W2S3Se (space group Pm), sheet, 1 layer by HSE06@PBE -> theoretical smallest direct gap 2.295 eV
Li3Ga2 (space group R-3m), (0001) surface, 13.8 Å film by DFT-PBEsol -> surface formation energy 1.89 J/m2
FeCoNi (space group P3m1), (11-20) surface, 3.7 Å film by DFT (LDA) (remark: doubtful: it includes the strain energy of another functional's geometry) -> surface formation energy 3.25 J/m2
(010)-oriented MgZn2S3 surface (space group Cm), 11.5 Å thick by DFT (LDA) -> E_vac − E_CBM 3.59 eV
Sb2AsPO10 (space group C2), Mo substituting for Sb, 1 in 4 by DFT (LDA) (remark: doubtful: it includes the strain energy of another functional's geometry) -> substitution energy E_sub -2.38 eV
ZnSiP2 (space group P3m1) by DFT-PBEsol -> V/N 18.9 Å³/atom
ZrSc2N3 (space group Immm) by PET-OMat-S (machine-learned potential) -> shear sound speed (polycrystalline) 5.401 km/s, Debye temperature from elastic wave velocities 782.2 K
Pb3S2Se (space group P-3m1) by PBE0@PBE -> theoretical largest gap near EF 1.185 eV, theoretical energy gap between occupied and unoccupied states 1.185 eV
LiCuO (space group I4/mmm), (110) surface, 12.0 Å film by DFT-PBE -> theoretical smallest direct gap 1.664 eV
(11-20)-oriented SrLaGe4 surface (space group P6/mmm), 8.7 Å thick by revPBE (remark: doubtful: it includes the strain energy of another functional's geometry) -> surface formation energy 0.36 J/m2
In3Ga2As5 (space group Imm2) by PET-OMAD-S+D3(BJ) (machine-learned potential) -> compression modulus 62 GPa
MnP-type MoAs (space group Pnma) by DFT-PBE -> ΔEf -0.24 eV per atom
CsHSO4 (space group P21/c) by DFT-PBE -> unit-cell edge length a 8.404 Å, b-axis length 5.988 Å, length of lattice vector c 11.32 Å, ∠(a, c) of the conventional cell 120.1 degrees; vs experiment: a = 8.214, b = 5.809, c = 10.984 Å (296 K, X-ray diffraction, on the paper's own axes)
RuCoGeSi, slab model of the (100) surface, thickness t ≈ 14 Å (ordered-cell indices) by DFT-PBE -> net magnetization 0.08 μ_B/atom
SiTe2 (silicon ditelluride) (space group I-42d), (110) slab, 11.1 Å thick by DFT-PBEsol -> average nearest-neighbor distance ⟨dNN⟩ 2.463 Å, vertical distance between the film's topmost and bottommost nuclei 10.11 Å, minimum distance between any two atoms 2.320 Å
(111)-oriented cubic silver oxide surface (space group Pn-3m), 8.1 Å thick by DFT (r2SCAN) -> E_vac − E_CBM 4.37 eV
TiIrO4 (space group Cmmm), neutral interstitial hydrogen atom, supercell of 24 atoms by r²SCAN+rVV10 -> near-Fermi-level density of states (DOS, window half-width ≈ 0.4 eV) 0.300 states/eV per atom
(010)-oriented GeSi2N4 surface (space group P21/m), 4.4 Å thick by DFT-PBEsol -> average nearest-neighbor distance ⟨dNN⟩ 1.709 Å, vertical distance between the film's topmost and bottommost nuclei 3.683 Å, minimum distance between any two atoms 1.621 Å
ordered InAs0.5P0.25Sb0.25 (space group I-4) by DFT-PBEsol -> ΔEf -0.15 eV per atom
(001)-oriented ordered MnSi0.5Ge0.5 surface (space group P21), 13.8 Å thick by DFT-PBEsol -> near-Fermi-level density of states (DOS, window half-width ≈ 0.2 eV) 0.756 states/eV per atom, DOS spin polarization near EF -27.22 %, max. atomic spin moment ms 2.844 μ_B
SnCuO2 (space group P4mm) by PBE+D3(BJ) -> near-Fermi-level density of states (DOS, window half-width ≈ 0.2 eV) 0.434 states/eV per atom, average band velocity magnitude at EF 3.304 10⁵ m/s
CrOCl (chromium(III) oxychloride), isolated sheet by HSEsol -> theoretical Eg 3.30 eV
alpha-SnSe (space group Pnma), sheet, 2 layers by DFT (LDA) (remark: doubtful) -> hole conductivity effective mass (directional harmonic mean) 0.185 m_e
WMo2Si6 (space group C222) by DFT-PBEsol -> minimum optical phonon frequency ω_min at the Γ point (imaginary modes negative) 169.3 cm-1